Formula, Symmetry, Theory, Result, measured
hcp technetium, P6_3/mmc, SCAN, "sound velocity, longitudinal 6.62 km/s; vT 3.37 km/s; Debye temperature θD 463 K", "longitudinal speed of sound 6220 m/s, or 6.22 km/s (hcp, polycrystal, 298 K), transverse speed of sound 3270 m/s (hcp, polycrystal, 298 K), Debye temperature 454 K (compiled low-temperature limit)"
B2CeCo3, P6/mmm, r²SCAN+D4, "sound velocity, longitudinal 6.65 km/s; vT 3.87 km/s; Debye temperature θD 576 K", "Debye temperature 505 K (calorimetric, T^3 term of low-temperature specific heat)"
rock-salt sodium bromide, -, DFT-r2SCAN, "sound velocity, longitudinal 3.51 km/s", "longitudinal speed of sound 3.33 km/s (rock salt, 300 K, Hill average of single-crystal elastic constants, ultrasonic pulse)"
B2Co3Y, P6/mmm, DFT-PBEsol, "sound velocity, longitudinal 7.33 km/s; vT 4.22 km/s; Debye temperature θD 635 K", "Debye temperature 573 K (calorimetric, specific heat)"
monoclinic caesium dihydrogen phosphate, P2_1/m, rev-vdW-DF2, "sound velocity, longitudinal 3.47 km/s; vT 1.85 km/s; Debye temperature θD 242 K", -
CsCl-type InPd, -, vdW-DF3-opt2, "sound velocity, longitudinal 3.93 km/s; vT 1.68 km/s; Debye temperature θD 214 K", -
rock-salt KCl, Fm-3m, AM05, "sound velocity, longitudinal 3.78 km/s; vT 2.17 km/s; Debye temperature θD 223 K", "longitudinal speed of sound 3.88 km/s (sylvite), transverse speed of sound 2.18 km/s (sylvite), Debye temperature 227 K (298 K, calorimetric, room temperature fit)"
lutecium, P6_3/mmc, vdW-DF-cx, "sound velocity, longitudinal 3.04 km/s; vT 1.83 km/s; Debye temperature θD 200 K", "longitudinal speed of sound 2.765 km/s (293 K), transverse speed of sound 1.574 km/s (293 K), Debye temperature 183 K (compiled low-temperature limit)"
CrSb2, Pnnm, RPBE, "sound velocity, longitudinal 4.13 km/s; vT 2.46 km/s; Debye temperature θD 279 K", "Debye temperature 291.1 K (single crystal, calorimetric, T^3 fit of low-temperature heat capacity)"
chalcopyrite cadmium tin diarsenide, -, DFT-PBE, "sound velocity, longitudinal 3.80 km/s; vT 2.06 km/s; Debye temperature θD 220 K", "transverse speed of sound 2.06 km/s, Debye temperature 223 K (from elastic constants)"
aluminium antimonide, -, optB86b-vdW, "sound velocity, longitudinal 4.69 km/s; vT 2.65 km/s; Debye temperature θD 282 K", "longitudinal speed of sound 4.85 km/s (298 K), transverse speed of sound 2.84 km/s, Debye temperature 292 K (zincblende, 300 K)"
ThCr2Si2-type As2BaPd2, I4/mmm, rev-vdW-DF2, "sound velocity, longitudinal 3.92 km/s; vT 2.10 km/s; Debye temperature θD 250 K", "As2BaPd2 (ThCr2Si2-type tetragonal, I4/mmm): Debye temperature 144 K (single crystal, calorimetric, specific heat)"
B1 rubidium fluoride, -, vdW-DF3-opt2, "sound velocity, longitudinal 3.61 km/s; vT 1.97 km/s; Debye temperature θD 226 K", "longitudinal speed of sound 3.42 km/s (rock salt, polycrystal), transverse speed of sound 1.82 km/s (rock salt, polycrystal), Debye temperature 212 K (NaCl structure, 298 K, from elastic constants, from room-temperature elastic constants)"
B2 FeTi, -, BLYP, "sound velocity, longitudinal 6.71 km/s; vT 3.61 km/s; Debye temperature θD 500 K", "Debye temperature 529 K (CsCl type, Mossbauer lattice temperature from 78-295 K slope, bare Fe atom mass assumed, 57Fe Mossbauer recoil-free fraction)"
In3Ru, P4_2/mnm, PBE+D3, "sound velocity, longitudinal 4.41 km/s; vT 2.51 km/s; Debye temperature θD 293 K", "Debye temperature 258 K (single crystal, calorimetric, specific heat)"
Co3Sn2S2, R-3m, r²SCAN+D4, "sound velocity, longitudinal 5.26 km/s; vT 2.98 km/s; Debye temperature θD 396 K", -